Simulation summary

monoclinic Ta$_{2}$VSe$_{2}$S$_{4}$ (Cm) by r²SCAN+rVV10 => bulk modulus K 46 GPa
tetragonal V$_{2}$O$_{5}$ (P4/nmm) by DFT (r2SCAN) => bulk modulus K 54 GPa; vs experiment: V2O5 (Pmmn): bulk modulus = 50 GPa
Zr2Ta2C3N (R-3m) by DFT (r2SCAN) => bulk modulus K 291 GPa
cubic NaCd$_{3}$O$_{4}$ (Pm$\bar{3}$m) by DFT (r2SCAN) => bulk modulus K 125 GPa
orthorhombic ZnNiSnO$_{4}$ (Imma) by r²SCAN+U => bulk modulus K 169 GPa
Te4O9 (R-3) by r²SCAN+D4 => bulk modulus K 49 GPa
orthorhombic RhPt$_{6}$Ge (Amm2) by DFT (r2SCAN) => bulk modulus K 228 GPa
hexagonal Mg$_{3}$Pd (P6$_{3}$/mmc) by DFT (r2SCAN) => bulk modulus K 63 GPa
orthorhombic Pt$_{5}$Zn$_{3}$ (Cmmm) by DFT (r2SCAN) => bulk modulus K 214 GPa
tetragonal HfNb$_{5}$Ge$_{6}$Sb$_{5}$Te (P4mm) by DFT (r2SCAN) => bulk modulus K 118 GPa
triclinic Ba$_{15}$GdMnSc$_{15}$O$_{40}$ (P1) by DFT (r2SCAN) => bulk modulus K 107 GPa
orthorhombic Sr$_{7}$PbCu$_{16}$O$_{24}$ (Pmmm) by r²SCAN+U => bulk modulus K 109 GPa
cubic Sc$_{6}$Ni$_{8}$Zn$_{15}$ (Fm$\bar{3}$m) by DFT (r2SCAN) => bulk modulus K 117 GPa
Nb3Mo7 (C2/m) by DFT (r2SCAN) => bulk modulus K 243 GPa
cubic Cs$_{2}$TlBiSe$_{3}$ (P2$_{1}$3) by r²SCAN+rVV10 => bulk modulus K 16 GPa
Ba12Ni2Bi5Te (Pm) by r²SCAN+rVV10 => bulk modulus K 27 GPa
rhombohedral SiBCP (R3m) by r²SCAN+rVV10 => bulk modulus K 193 GPa
hexagonal Ti$_{2}$Ta$_{2}$C$_{2}$Bi (P6$_{3}$/mmc) by DFT (r2SCAN) => bulk modulus K 172 GPa
monoclinic RhSiTe (P2$_{1}$/c) by r²SCAN+rVV10 => bulk modulus K 131 GPa
orthorhombic Ba$_{4}$SrNiBi$_{2}$ (Pbam) by DFT-PBEsol => bulk modulus K 26 GPa
triclinic KHg$_{4}$Ga$_{5}$S$_{12}$ (P1) by DFT (r2SCAN) => bulk modulus K 36 GPa
cubic Hf$_{15}$MoC$_{16}$ (Im$\bar{3}$m) by DFT (r2SCAN) => bulk modulus K 252 GPa
tetragonal Ni$_{2}$RhPt (P4/mmm) by DFT (r2SCAN) => bulk modulus K 231 GPa
monoclinic Tl$_{2}$SiO$_{5}$ (C2/c) by DFT (r2SCAN) => bulk modulus K 124 GPa
monoclinic Ni$_{2}$RuRe$_{3}$O$_{11}$F (Cm) by DFT (r2SCAN) => bulk modulus K 231 GPa
trigonal Bi$_{2}$SbTe$_{3}$ (P$\bar{3}$m1) by r²SCAN+rVV10 => bulk modulus K 32 GPa
1T-TiTe$_{2}$ by r²SCAN+rVV10 => bulk modulus K 31 GPa; vs experiment: bulk modulus = 28.6 GPa (1T, CdI2-type trigonal, powder, high-pressure synchrotron XRD)
Heusler Cu$_{2}$TiIn (Fm$\bar{3}$m) by DFT (r2SCAN) => bulk modulus K 135 GPa
orthorhombic Sr$_{9}$Mg$_{4}$Sb$_{9}$ (Pbam) by DFT (r2SCAN) => bulk modulus K 35 GPa
Ba4Mn4SiO3(PO4)(P2O7)3 (P1) by r²SCAN+U => bulk modulus K 61 GPa
rhombohedral Sc$_{8}$Zr$_{4}$Ti$_{8}$N$_{19}$ (R$\bar{3}$m) by DFT (r2SCAN) => bulk modulus K 239 GPa
hexagonal Li$_{6}$MgTe$_{4}$ (P6$_{3}$mc) by DFT (r2SCAN) => bulk modulus K 22 GPa